DFT results

| crystal | space group | system | functional | remark | result | observed |
|---|---|---|---|---|---|---|
| Cl1 F1 H1 In1 | Pmmm | - | GGA-PBE | - | computed band gap 0.00 eV | - |
| MoWSe4 | C2/m | - | GGA-PBE | doubtful: it includes the strain energy of another functional's geometry | formation energy -0.60 eV per atom | - |
| As1 Ca2 Cl1 | P3m1 | point defect Ag_Ca (6-fold site), biaxially strained by +1.5% in the ordered crystal's own (0001) plane, 1 out of 18 | GGA-PBEsol | - | computed widest gap near the Fermi level 1.586 eV; computed gap between filled and empty levels 0.000 eV | - |
| Bi1 Sb1 Se1 Te2 | P2/m | two-dimensional (2D) nanosheet, 2 monolayers | PBE+D3(BJ) | - | hole mass (harmonic mean over directions) 0.233 m_e | - |
| rock-salt RbBr | Fm-3m | - | LDA | - | formation energy -2.16 eV per atom | formation enthalpy -389 kJ/mol (298 K) |
| AlInGa6As8 | I-42m | - | HSE06@PBE | - | computed band gap 1.45 eV | - |
| Fe1 Ni2 Pt1 (110) surface | Pmmm | slab thickness = 8.4 Å | PET-OMat-S (machine-learned potential) | - | surface energy 1.79 J/m² | - |
| ordered Al0.25In0.75Se | P1 | two-dimensional (2D) nanosheet, 4 monolayers | rVV10 | doubtful | electron affinity 4.40 eV | - |
| Ag1 K1 O4 Y2 (010) surface | C2/m | slab thickness = 3.4 Å | GGA-PBE | doubtful: it includes the strain energy of another functional's geometry | surface energy 0.83 J/m² | - |
| tungsten disulfide (WS2) | P6_3/mmc | two-dimensional (2D) nanosheet, 1 layer thick | r²SCAN | - | computed band gap 2.05 eV | WS2 (P63/mmc): band gap 2.21 eV (few layers, 2 layers, 300 K, localized electric force microscopy) |
| Mg1 O4 Sn3 | I4mm | two-dimensional (2D) nanosheet, 1 layer thick | LDA | - | electron effective mass 1.24 electron masses | - |
| Co1 Ni1 Si4 (11-20) surface | R-3m | slab thickness = 7.5 Å | rev-vdW-DF2 | - | density of states within about 0.2 eV of the Fermi level 0.389 states/eV per atom | - |
| S1 Se1 V1 | P3m1 | two-dimensional (2D) nanosheet, 3 monolayers | PBE+D3(BJ) | - | mean distance to the nearest neighbour 2.383 Å; height between the outermost atoms 14.69 Å; mean spacing of the layers 5.809 Å | - |
| Be2 Ca1 Ge2 (100) surface | P4/nmm | slab thickness = 6.0 Å | PW91 | doubtful: it includes the strain energy of another functional's geometry | surface energy 0.92 J/m² | - |
| orthorhombic zinc silicon nitride | Pna2_1 | point defect Ge_Si, 1 in every 8 substituted | PET-OMat-S (machine-learned potential) | - | substitution energy 2.47 eV | - |
| Mn3 Sn1 (0001) surface | P6_3/mmc | slab thickness = 4.2 Å | GGA-PBEsol | - | density of states within about 0.2 eV of the Fermi level 1.385 states/eV per atom; spin polarisation near the Fermi level 13.38 %; largest spin moment on one atom 2.685 μB | - |
| C5 Nb1 Si4 | Cm | point defect N_C (next to 4 Si), 1 in every 25 substituted | PET-MAD-S 1.6 (machine-learned potential) | - | substitution energy -0.89 eV | - |
| Ca4Bi2O | I4/mmm | (100) surface, 9.4 Å film | r²SCAN | - | ionization energy 3.09 eV | - |
| wollastonite (calcium metasilicate) | P-1 | point defect In_Si (site 2 of 3), 1 in every 6 substituted | GGA-PBEsol | - | substitution energy 7.78 eV | - |
| Bi1 Mn2 O6 Sb1 | R3 | point defect Sb_Mn^0 (site 2 of 2), supercell size: 30 atoms | GGA-PBEsol | - | mean outward shift of the defect site's first shell of neighbours 0.000 Å; largest shift of a host atom 0.294 Å | - |
| Al1 N3 Sc2 (10-10) surface | P-3m1 | slab thickness = 13.4 Å | GGA-PBEsol | doubtful: it includes the strain energy of another functional's geometry | surface energy 3.15 J/m² | - |
| As1 Ga1 In1 Sb1 (010) surface | Pmm2 | slab thickness = 6.6 Å | GGA-PBE | - | surface energy 0.44 J/m² | - |
| In2GaAlAs2N2 | Pm | - | LDA | - | volume 18.1 Å³ per atom | - |
| PtCoO2 | R-3m | (11-20) surface, 4.2 Å film | GGA-PBEsol | - | surface energy 1.96 J/m² | - |